Simulation summary

When YInN₂(1 1 0) (space group #123) (9.5 Å film) is calculated with r2SCAN, the E_vac − E_F is 3.80 eV.
When substitutional aluminum on the silicon site (Al_Si) in alpha-quartz SiO₂ (1 in 9) is calculated with LDA, the calculated largest eigenvalue gap in the neighborhood of the Fermi level is 5.194 eV and the calculated energy gap between occupied and unoccupied states is 0.000 eV. Experiment gives undoped SiO2 (quartz, P3121) a band gap of 9.0 eV (approximate).
We ran PBEsol on MgY₂C₂ (space group #187) and found that its a is 3.737 Å, its lattice constant c is 7.395 Å, its calculated density is 4.199 g/cm^3, its mean nearest-neighbour distance is 2.311 Å and its separation of the closest pair of atoms is 2.158 Å.
We ran r2SCAN on RbWN₂F (space group #123) and found that its a is 3.959 Å and its lattice constant c is 4.382 Å.
We ran mBJ on ordered Sc₀.₆In₀.₄N (space group #12) and found that its calculated largest eigenvalue gap in the neighborhood of the Fermi level is 2.320 eV and its calculated energy gap between occupied and unoccupied states is 2.320 eV.
We ran PBE on ordered RuGe₀.₅Si₀.₅(0 0 1) (space group #4) (14.5 Å film) and found that its surface energy is 2.11 J/m².
When Li4CuAgAu2O4 (space group Fmm2) is calculated with PBEsol, the cell volume per atom is 12.6 Å^3/atom.
We ran r2SCAN+SOC on NaSn₂As₂(112̄0) (space group #166) (8.1 Å film) and found that its E_vac − E_F is 4.62 eV.
We ran HSE06@PBE on Zr₂O₂STe(1 0 0) (space group #4) (11.6 Å film) and found that its ionization potential (IP) is 5.75 eV.
We ran LDA on an ultrathin sheet of α-GeSe (space group #62) (1 layer) and found that its ionization potential (IP) is 4.80 eV. Experimentally, GeSe (orthorhombic (GeS-type, Pnma)) has an ionisation energy of 5.47 eV (photoemission).
We ran PBE on Fe (space group #225) (remark: doubtful) and found that its net spin moment is 0.01 μ_B/atom. When Fe (phase not stated) is measured, the saturation moment per atom is 2.22 μB (bulk crystalline).
We ran PBE on Li₄Ge₂Se₅S (space group #1) (remark: doubtful) and found that its directionally averaged hole effective mass (harmonic mean) is 0.661 m_0.
We ran PBE on the (010) surface of MgCu2O3 (space group Pmmn) (19.0 Å film) and found that its electronic density of states near the Fermi level (within about 0.2 eV) is 0.376 states/eV per atom and its largest local magnetic moment (spin contribution) is 0.341 μ_B.
When VMo₂NbO₈ (space group #35) is calculated with PBE, the cell volume per atom is 11.1 Å^3/atom.
We ran PBE on layered hexagonal AlN (space group P63/mmc) and found that its a is 3.314 Å and its lattice constant c is 4.187 Å.
When a neutral tin monovacancy (V_Sn) in SnGe₂N₄ (space group #11) (28-atom cell) is calculated with LDA, the total spin magnetic moment of the cell is 4 μ_B and the largest local magnetic moment (spin contribution) is 0.593 μ_B.
When Br substituting for S (next to 1 Cd and 3 Zn) in CdZnS2 (space group P3m1) (1 in 18) is calculated with PBEsol, the energy of substitution is 1.26 eV.
When Cs₂PdPt₂Se₄(1 1 0) (space group #69) (8.6 Å film) is calculated with PBEsol, the E_vac − E_F is 4.28 eV.
When RuPd (space group #123) is calculated with LAK, the cell volume per atom is 15.1 Å^3/atom.
When substitutional tin on the bismuth site (Sn_Bi) in tetragonal BiOI (space group #129) (1 in 8) is calculated with LDA (remark: doubtful), the total spin magnetic moment of the cell is 0.075 μ_B and the largest local magnetic moment (spin contribution) is 0.015 μ_B.
We ran PBE+D4 on beta-InSe and found that its calculated VBM–CBM gap is 0.34 eV. Experiment gives it a band gap of 1.34 eV (as the energy of the lowest free exciton, at 17 K, by optical absorption, on a single crystal).
We ran RPBE on CoIr₂(0001) (space group #164) (6.4 Å film) (remark: doubtful: it includes the strain energy of another functional's geometry) and found that its surface energy is 1.58 J/m².
When an ultrathin sheet of NiClBr (space group #160) (1 layer) is calculated with PBE+D3(BJ), the cleavage energy E_cl is 0.25 J/m².
When alpha-LiGaO₂ is calculated with PBE, the calculated VBM–CBM gap is 3.77 eV. In the lab, LiGaO2 (orthorhombic, Pna21) shows a band gap of 5.6 eV.